[LDA] ordered In0.25Al0.75As0.25Sb0.75 in Cm, monoclinic, (010) facet, 4.3 Å thin film: E_vac − E_VBM = 5.4 eV
[r2SCAN] CrAl4 in I4/m, (110) surface, 9.1 Å film (remark: doubtful): E_surf = 1.4 J/m²
[rVV10] Zr2Pt3Se10 in P-3m1, Sb substituting for Se (site 4 of 5), 1 in 30: substitution energy E_sub = 2.0 eV
[PBEsol] niobium mononitride in Pm-3m, cubic: mean atomic volume = 13 Å³/atom [lab value: NbN (Fm-3m): volume 10.47 Å³/atom (diffraction)]
[LDA] Ga7Te10 in R32 (remark: doubtful: it includes the strain energy of another functional's geometry): ΔHf = -0.3 eV atom⁻¹ [lab value: formation enthalpy -958 kJ/mol (relying on a tabulated enthalpy of Ga₂Te₃, at 298 K, by the electromotive force method)]
[MACE-MPA-0 (machine-learned potential)] BiSb3S6 in P21/m, monoclinic, Ge-on-Sb substitution (site 1 of 3), 1/12 substitution: substitution energy E_sub = 0.1 eV
[rVV10] Si2Te in Cmcm, orthorhombic, sheet, 3-layer slab: workfunction = 4.1 eV
[PBEsol] W2NbTiN4 in Amm2, orthorhombic, F-on-N substitution (next to 2 Nb, 1 Ti and 3 W), 1/12 substitution (remark: doubtful: the cell isn't fully relaxed): substitution energy E_sub = 2.3 eV
[PET-MAD-S 1.6 (machine-learned potential)] zinc molybdenum oxide in C2/m, monoclinic, neutral Mo-site vacancy (site 2 of 2), 24-atom cell, μi = μi(pure element): defect formation enthalpy ΔHf = 11.2 eV
[LDA] ordered Mg2Si0.25Ge0.75 in Pm-3m, cubic, neutral native Ge interstitial, 24-atom cell, μi = μi(pure element) (remark: doubtful: it includes the strain energy of another functional's geometry): defect formation enthalpy ΔHf = 1.4 eV
[MN12-L] ScNi4Ga in F-43m, neutral Ni vacancy, 24-atom cell: density of states N(E) averaged over approximately EF ± 0.4 eV = 0.716 states/eV per atom
[rVV10] Mo2TiS6 in Cm, monoclinic: density of states N(E) averaged over approximately EF ± 0.2 eV = 0.433 states/eV per atom
[r2SCAN+SOC] Au4Pd2Sr in I4/mmm, tetragonal: density of states N(E) averaged over approximately EF ± 0.2 eV = 0.338 states/eV per atom
[r2SCAN] Ag5Au2Pd in Pbam, orthorhombic: unit cell dimension a = 5.733 Å, cell length b = 11.45 Å, lattice constant c = 4.136 Å
[r2SCAN] Ag4ZnIn2 in C2/m, (100) surface, 11.9 Å film: workfunction = 4.0 eV
[r2SCAN] Fe2LaPN in Cmcm, orthorhombic, As-on-P substitution, 1/6 substitution (remark: doubtful: the cells may be in different spin or electronic states, so their differences needn't come from the stated change): net μ_spin per cell = 28.69 Bohr magnetons
[HISS] BiInO4 in Cmmm, orthorhombic, (010) facet, 10.6 Å thin film: calculated min. direct gap = 2.132 eV
[TASK] KCsAs3 in Fmmm, orthorhombic: electron band mass = 1.53 m_e
[HSE03] Au2MnMg, (110) film, approximately 9 Å thick, with Zn on the outermost Mg sites: largest local magnetic moment (spin contribution) = 4.621 Bohr magnetons
[r2SCAN] Zn5S2SeTe2 in Cm, (010) surface, 4.0 Å film: electron affinity (EA) = 2.9 eV
[HSE06+D3(BJ)] TiN3Cl3 in P-1, triclinic, I-on-Cl substitution (site 2 of 3), 1/12 substitution: calculated maximum gap around the Fermi energy = 2.853 eV, calculated HOMO-LUMO gap = 2.853 eV
[AM05] In7PAsSb5 in P1, Se substituting for Sb (site 4 of 5), 1 in 10 (remark: doubtful: it includes the strain energy of another functional's geometry): substitution energy E_sub = -0.4 eV
[HSE06] CoV10 in C2/m, monoclinic, (100) facet, 10.4 Å thin film: density of states N(E) averaged over approximately EF ± 0.2 eV = 0.732 states/eV per atom
[r2SCAN+rVV10] AlFe6Ge in P-6m2, hexagonal, neutral Fe-site vacancy (site 2 of 2), 24 atoms per supercell: density of states N(E) averaged over approximately EF ± 0.4 eV = 0.579 states/eV per atom, electron spin polarization in an energy window around EF = -39.43 %, net μ_spin per cell = 42.97 Bohr magnetons, largest local magnetic moment (spin contribution) = 2.722 Bohr magnetons
[HSE06] W2RuSe4 in P-1: calculated electronic band gap = 1.1 eV
[HSE06] delafossite copper indium oxide, Mn-on-In substitution, 1/7 substitution: calculated HOMO-LUMO gap = 1.340 eV, net μ_spin per cell = 4 Bohr magnetons, largest local magnetic moment (spin contribution) = 3.880 Bohr magnetons
[PBEsol] Al3Cr in P63/mmc, hexagonal, (0001) facet, 6.8 Å thin film: density of states N(E) averaged over approximately EF ± 0.2 eV = 0.654 states/eV per atom, electron spin polarization in an energy window around EF = 2.87 %, largest local magnetic moment (spin contribution) = 2.026 Bohr magnetons, E_MCA (positive: easy axis, negative: easy plane) = 0.031 meV atom⁻¹, magnetocrystalline anisotropy energy per unit film area (positive for an easy axis) = 0.231 mJ/m², orbital magnetic moment of the most magnetic element = -0.005 Bohr magnetons
[LDA] AuBa2P in Fm-3m, cubic, (110) facet, 16.5 Å thin film (remark: doubtful: it includes the strain energy of another functional's geometry): E_surf = 0.6 J/m²
[PBEsol] Pt5NiP in P4/mmm, Zn substituting for Ni, 1 in 4 (remark: doubtful): unit cell dimension a = 3.862 Å, lattice constant c = 6.845 Å, doped-site bond distance d_avg, averaged over the 12 nearest neighbours = 2.767 Å, ΔV/V (per-atom volumes) = 0.698 %
[r2SCAN+SOC] Al6Zn2Sr in P4/mmm, tetragonal, Ba-on-Sr substitution, 1/4 substitution: substitution energy E_sub = 0.4 eV
[HSE06] MnMg3N3 in P3, trigonal: calculated maximum gap around the Fermi energy = 1.826 eV, calculated HOMO-LUMO gap = 1.826 eV, largest local magnetic moment (spin contribution) = 1.991 Bohr magnetons
[PET-OMAD-S (machine-learned potential)] Pd5NbSi in Cmmm, orthorhombic: mean atomic volume = 15 Å³/atom